Simulation summary

Compound	Symmetry	Case	Functional	Remark	Result	experimental value
PdNiGe2	Pmc21	-	DFT (LDA)	-	density of states within about 0.2 eV of the Fermi level 0.292 states/eV per atom	-
Mn2PdNi5	Pmmm	-	DFT-PBEsol	-	density of states within about 0.2 eV of the Fermi level 1.087 states/eV per atom; spin polarisation near the Fermi level 8.30 %; largest spin moment on one atom 3.212 μB	-
TaTiSi2	Cmmm	-	DFT-r2SCAN	doubtful	density of states within about 0.2 eV of the Fermi level 0.488 states/eV per atom	-
palladium monosilicide	P213	at the lattice parameters of NiSi	DFT-PBEsol	-	density of states within about 0.2 eV of the Fermi level 0.308 states/eV per atom	-
Ga3NAs2	P3m1	-	DFT-PBE	-	density of states within about 0.2 eV of the Fermi level 0.097 states/eV per atom	-
Fe6PtNi	P4/mmm	-	rSCAN	-	density of states within about 0.2 eV of the Fermi level 0.598 states/eV per atom; spin polarisation near the Fermi level -60.82 %; largest spin moment on one atom 3.131 μB	-
NiFe	P4/nmm	under biaxial strain of -1% in the (110) plane	WC	-	density of states within about 0.2 eV of the Fermi level 0.920 states/eV per atom; mean Fermi velocity 3.011 10⁵ m/s; spin polarisation near the Fermi level -36.74 %; largest spin moment on one atom 2.527 μB	unstrained NiFe (alloy, Fm-3m): ordered moment = 2.6 μB (for Fe, neutron diffuse scattering)
TaNbN2	P-6m2	on the lattice of TaNbC2	DFT-PBE	doubtful	density of states within about 0.2 eV of the Fermi level 0.084 states/eV per atom	-
hcp molybdenum	-	-	optB88-vdW	-	density of states within about 0.2 eV of the Fermi level 1.313 states/eV per atom; mean Fermi velocity 5.272 10⁵ m/s	-
nickel titanium	Cmcm	at the lattice parameters of ZrNi	DFT-r2SCAN	-	density of states within about 0.2 eV of the Fermi level 0.819 states/eV per atom; mean Fermi velocity 2.552 10⁵ m/s	-
moncheite (platinum ditelluride)	-	at a pressure of 4.5 GPa	PBE+D3(BJ)	-	density of states within about 0.2 eV of the Fermi level 0.414 states/eV per atom; Drude plasma energy (mean over directions) 5.409 eV; Drude plasma energy (in the basal plane) 5.683 eV; Drude plasma energy (along c) 4.816 eV; resistivity times mean free path, ρλ (mean over directions) 14.20 10⁻¹⁶ Ω m²; resistivity times mean free path, ρλ (in the basal plane) 13.42 10⁻¹⁶ Ω m²	PtTe2 (P-3m1): plasma energy = 3.43 eV (in the basal plane, at 10 K, from infrared reflectivity, on a single crystal)
PtNi3Ge4	Pm	-	AM05	-	density of states within about 0.2 eV of the Fermi level 0.311 states/eV per atom	-
TiPdNi2Si4	Pm	biaxially strained by -3% in the (001) plane, cell otherwise fixed	DFT (LDA)	-	density of states within about 0.2 eV of the Fermi level 0.535 states/eV per atom; energy relative to the unstrained cell 27.82 meV/atom; mean in-plane stress, positive in tension -12.02 GPa	-
L12 PtNi3	Pm-3m	-	PW91	-	density of states within about 0.2 eV of the Fermi level 1.510 states/eV per atom; spin polarisation near the Fermi level -68.52 %; largest spin moment on one atom 0.696 μB	-
AlBP2	P-3m1	at the lattice parameters of AlBAs2	r²SCAN+rVV10	-	density of states within about 0.2 eV of the Fermi level 0.319 states/eV per atom	-
TaWCrC	P-3m1	+2.4% uniaxial strain along [0001]	optB88-vdW	-	density of states within about 0.2 eV of the Fermi level 0.888 states/eV per atom; energy relative to the unstrained cell 8.039 meV/atom; uniaxial stress, positive in tension 7.800 GPa	-
PtPd2NiGe4	Pm	-	DFT-PBEsol	-	density of states within about 0.2 eV of the Fermi level 0.322 states/eV per atom	-
NbAu7	Im-3m	-	DFT-PBEsol	-	density of states within about 0.2 eV of the Fermi level 1.425 states/eV per atom	-
RuCoNiSi6	P3m1	-	DFT-PBEsol	-	density of states within about 0.2 eV of the Fermi level 0.351 states/eV per atom	-
PbTl2C2	P-3m1	-	rev-vdW-DF2	-	density of states within about 0.2 eV of the Fermi level 0.701 states/eV per atom	-
Ba2RuNbO6	P4/mmm	-	LDA (VWN)	-	density of states within about 0.2 eV of the Fermi level 0.418 states/eV per atom; spin polarisation near the Fermi level -7.88 %; largest spin moment on one atom 0.453 μB	-
La2RuAlO6	P4/mmm	-	DFT-r2SCAN	-	density of states within about 0.2 eV of the Fermi level 0.170 states/eV per atom; spin polarisation near the Fermi level -93.83 %; largest spin moment on one atom 0.772 μB	-
PbNbCSn	R3m	-	rVV10	-	density of states within about 0.2 eV of the Fermi level 0.511 states/eV per atom; mean Fermi velocity 6.349 10⁵ m/s	-
indium bismuthide	Fm-3m	-	DFT-PBEsol	-	density of states within about 0.2 eV of the Fermi level 0.636 states/eV per atom; mean Fermi velocity 10.89 10⁵ m/s	-